Computed values

[DFT-r2SCAN] Ba₂CoO₄ (P2₁/c, #14): maximum local magnetic moment = 2.90 Bohr magnetons, magnetisation μ_0M = 0.00 T, energy advantage of parallel spin alignment over the best alternative arrangement = -12 meV per magnetic atom [experiment: ordered moment 2.69 μB (monoclinic, single crystal, for Co, 5 K, single-crystal neutron diffraction)]
[DFT-r2SCAN] Co₃Si₅ (P3̄m1, #164): calculated bandgap = 0.0 eV
[DFT-r2SCAN] GaHf₃N₅ (P2₁/m, #11): formation energy per atom = -1.5 eV atom⁻¹
[DFT-PBEsol] Sc₂WOs₄IrB₂ (P4/mbm, #127): bulk modulus = 294 GPa
[r2SCAN+U] trirutile Ta₂VO₆: maximum local magnetic moment = 2.15 Bohr magnetons, magnetisation μ_0M = 0.00 T, energy advantage of parallel spin alignment over the best alternative arrangement = -10 meV per magnetic atom
[r2SCAN+rVV10] ScInSe₃ (F222, #22): cohesion energy = 4.28 eV atom⁻¹
[DFT-r2SCAN] ZnAl₂SiN₄ (Pmn2₁, #31): formation energy per atom = -1.3 eV atom⁻¹
[r2SCAN+rVV10] Tl₂BeSnTe₄(110) (I4̄2m, #121), a different cut (remark: may be polar): surface energy σ = 0.6 J/m²
[r2SCAN+rVV10] AuSe (P42/mmc), no spin: theoretical density = 9.34 g/cm^3, cohesion energy = 3.18 eV atom⁻¹, DOS at E_F = 0.624 per eV per atom
[r2SCAN+rVV10] KZnSb (P63/mmc): formation energy per atom = -0.5 eV atom⁻¹
[r2SCAN+rVV10] PdTa₂O₇ (C2/c, #15): formation energy per atom = -2.3 eV atom⁻¹
[DFT-r2SCAN] LaHfVO5 (Pca21), no spin: formation energy per atom = -3.4 eV atom⁻¹